Within HISS, CrAu₄ (C2/m, #12) (ε_biax = +4.5% in the (001) plane) is found to have a density of states within about 0.4 eV of the Fermi energy of 0.273 states/eV per atom, a largest single-site spin moment (m_max) of 4.231 μB, a strain-induced change in total energy of 26.91 meV/atom and a mean in-plane normal stress in the tension-positive convention of 4.287 GPa. Measurements on unstrained CrAu4 (Au4X structure, I4/m) find an ordered moment of 3.2 μB (for Cr, literature magnetic measurement).
Au₂Te₂S (C2/m, #12) was studied in LDA (remark: doubtful: it relaxed to a cell whose proportions differ from the given one's by over 8%), where its formation energy equals 0.15 eV per atom.
La2AuCuGe2 (P-6m2) was studied in HSE06, where its stiffness matrix element C33 equals 109.1 GPa, its stiffness matrix element C44 equals 46.98 GPa, its Poisson's ratio (Hill) equals 0.250, its longitudinal acoustic velocity (polycrystalline average) equals 4.278 km/s, its transverse acoustic velocity vT in polycrystalline form equals 2.470 km/s and its elastic Debye temperature θD equals 286.6 K.
Within r²SCAN, SrNiCuSi (P6₃mc, #186) is found to have an average volume per atom of 18.9 Å³/atom.
Within r²SCAN, wadsleyite (dimagnesium silicate) is found to have an average volume per atom of 9.6 Å³/atom. In experiments on it, the volume is 9.61 Å³/atom (diffraction).
Ba₃Sr₂N₂S₂ (Cm, #8) was studied in r²SCAN+SOC, where its excess enthalpy over a mechanical mixture of C2/m Sr₅N₂S₂ and C2/m Ba₅N₂S₂ equals 16.21 meV/atom.
Pb₃SnS₄ (C2/m, #12) was studied in GAM, where its average volume per atom equals 28.3 Å³/atom.
Au₃Ag₂Sn (R32, #155) was studied in TM, where its formation energy equals -0.09 eV per atom.
Within optB88-vdW, Cu2ZnPbS4 (I-42m) is found to have an average volume per atom of 21.7 Å³/atom.
Within MS0, Sr2La2O2Te3 (C2/m) is found to have an average volume per atom of 30.0 Å³/atom.
Within LDA, NiPtPd₈Bi₂ (C2/m, #12) (pressurized to 6 GPa) is found to have a theoretical band-gap energy of 0.00 eV.
Zr2TiAu (P4/mmm) (+0.8% biaxial strain in the (100) plane) was studied in optB86b-vdW, where its average volume per atom equals 19.8 Å³/atom.
Within SevenNet-0 (machine-learned potential), AlSn₃C₃N (Pm, #6) is found to have an average volume per atom of 15.1 Å³/atom.
KLiGeF₆ (P312, #149) was studied in r²SCAN+D3(BJ)-ATM, where its formation energy equals -3.00 eV per atom.
KGaSi (P63/mmc) was studied in PET-MAD-S 1.6 (machine-learned potential), where its bulk modulus equals 36 GPa.
Within PBEsol, MgZrIrTl (F-43m, #216) (remark: doubtful) is found to have a static k value of 38.9.
RbCo₂P₂ (I4/mmm, #139) was studied in r²SCAN, where its average volume per atom equals 18.5 Å³/atom.
Within r²SCAN, HgSnF6 (R-3) (remark: doubtful: two programs disagree under PBEsol) is found to have a lattice parameter a of 5.260 Å and a c-axis lattice parameter of 15.24 Å.
Within PBEsol, HfCuIn (Immm, #71) (remark: without LO-TO splitting) is found to have an ω_max(Γ) of 218 cm^-1.
Ge2N2O (Cmc21) (+1.6% biaxial strain in the (001) plane) was studied in r²SCAN, where its distance from germanium to the furthest atom in its first coordination sphere equals 1.841 Å and its lattice strain Δd/d0 of the (001) planes equals -0.354 %.
In2Al2AsBi3 (R3m) (on the lattice of In2Al2AsSb3) was studied in HSE06, where its theoretical band-gap energy equals 0.00 eV.
Within LDA, 1T-NbTe2 (P-3m1) (-0.5% uniaxial strain along [1-100]) is found to have a density of states within about 0.2 eV of the Fermi energy of 0.685 states/eV per atom and an average vF of 4.281 10⁵ m/s.
B5N4Sb (I-4m2) was studied in r²SCAN, where its theoretical band-gap energy equals 0.00 eV.
ordered In₀.₂₅Ga₀.₇₅P₀.₅As₀.₅ (Amm2, #38) was studied in HSE06 (remark: without LO-TO splitting), where its ω_max(Γ) equals 350 cm^-1.